{"formula": "Mo2N (molybdenum nitride)", "sg": "#162", "xc": "PBE", "average DOS within approximately ±0.2 eV of the Fermi level [states/eV per atom]": 0.620}
{"formula": "HfZrNbN3 (hafnium zirconium niobium nitride)", "sg": "#107", "case": "+1% (110) biaxial strain", "xc": "MACE-MPA-0 (machine-learned potential)", "ΔE vs. the undeformed cell [meV/atom]": 3.865, "mean in-plane normal stress in the tension-positive convention [GPa]": 5.189}
{"formula": "Al3InP4 (aluminum indium phosphide)", "sg": "#215", "case": "+1% (001) biaxial strain", "xc": "PBEsol", "calculated Eg^dir [eV]": 1.536}
{"formula": "WSSe", "sg": "#187", "case": "-1.6% (0001) biaxial strain", "xc": "PBE+D3(BJ)", "mean atomic volume [A^3/atom]": 18.1}
{"formula": "TiIrO4", "sg": "Cmmm", "xc": "LDA", "mean atomic volume [A^3/atom]": 10.3}
{"formula": "GaP (gallium phosphide)", "sg": "#205", "xc": "HSE06@PBE", "calculated energy band gap [eV]": 0.87, "expt.": "GaP (phase not stated): band gap = 2.26 eV (indirect, approximate)"}
{"formula": "SbAs", "sg": "#160", "xc": "SevenNet-0 (machine-learned potential)", "mean atomic volume [A^3/atom]": 26.7, "expt.": "SbAs (R-3m): volume = 25.35 Å³/atom (diffraction)"}
{"formula": "double perovskite Ba2CaMoO6", "xc": "PBEsol", "formation energy from the elements [eV per atom]": -2.80}
{"formula": "Mg2Hg3Se5 (magnesium mercury selenide)", "sg": "#44", "xc": "PBEsol", "formation energy from the elements [eV per atom]": -0.59}
{"formula": "Ge5Si3", "sg": "Cm", "case": "+2% biaxial strain in the (001) plane", "xc": "r2SCAN", "mean atomic volume [A^3/atom]": 22.3}
{"formula": "CdMnTe2", "sg": "R3m", "xc": "PBE", "remark": "not the ground state", "formation energy from the elements [eV per atom]": -0.27}
{"formula": "TiAs (titanium arsenide)", "sg": "#225", "case": "fixed ZrAs cell", "xc": "LDA", "B0 [GPa]": 63}